* rhombohedral Cd4SSeTe2 (R3m), biaxially strained by -0.5% in the (0001) plane: DSH+SOC theoretical direct band gap 0.878 eV
* orthorhombic InBP2 (Pmc21), lattice fixed to that of GaBP2: r²SCAN mean distance to the closest neighbouring atom 2.053 Å, In-site bond length averaged over the 4 nearest neighbours 2.406 Å
* monoclinic PtSeTe (C2/m): rVV10 theoretical band gap 0.0 eV
* orthorhombic La3CuGe3 (Imm2), biaxially strained by -1% in the (001) plane: PBEsol (remark: without LO-TO splitting) highest Γ-point phonon frequency 247 cm^-1
* cubic Ca2AuP (Fm-3m): PET-MAD-S 1.6 (machine-learned potential) frequency of the lowest Γ-point optical mode (negative values denote imaginary frequencies) 80.48 cm^-1
* K2NiF4-type Ca2SiO4 (I4/mmm), [110] axis strained uniaxially by +2.4%: r²SCAN static εr 17
* tetragonal NbAs (I41md), biaxially strained by -2% in the (110) plane: r²SCAN theoretical band gap 0.0 eV; vs experimental value: unstrained NbAs (I41md): band gap 0 eV (a metal, no gap)
* trigonal CsRb3K2As2 (P3m1), [0001] axis strained uniaxially by +2%: PBEsol (remark: without LO-TO splitting) highest Γ-point phonon frequency 128 cm^-1
* tetragonal BaAu2BP (I4mm): r2SCAN+D3(BJ)-ATM atomic volume 23 Å3/atom
* BaAu2O4 (I41/a), +2.4% uniaxial strain along [001]: r2SCAN+D3(BJ)-ATM total energy per atom referenced to zero strain 4.516 meV per atom, σ_uniaxial (tensile > 0) 4.028 GPa
* monoclinic CsGaSe2 (C2/c): PBEsol harmonic mean of the directional hole effective masses 1.253 mₑ, arithmetic mean of the Voigt and Reuss shear moduli 6.87 GPa, Young's modulus E in the Hill approximation 17.64 GPa, Poisson's ratio (Voigt–Reuss–Hill average) 0.284, polycrystalline longitudinal sound velocity 2.249 km/s
* rhombohedral ZnSnAs2 (R3m): r2SCAN+rVV10 (remark: doubtful: it includes the strain energy of another functional's geometry) heat of formation -0.2 eV/atom; vs experimental value: ZnSnAs2 (I-42d): formation enthalpy -58.6 kJ/mol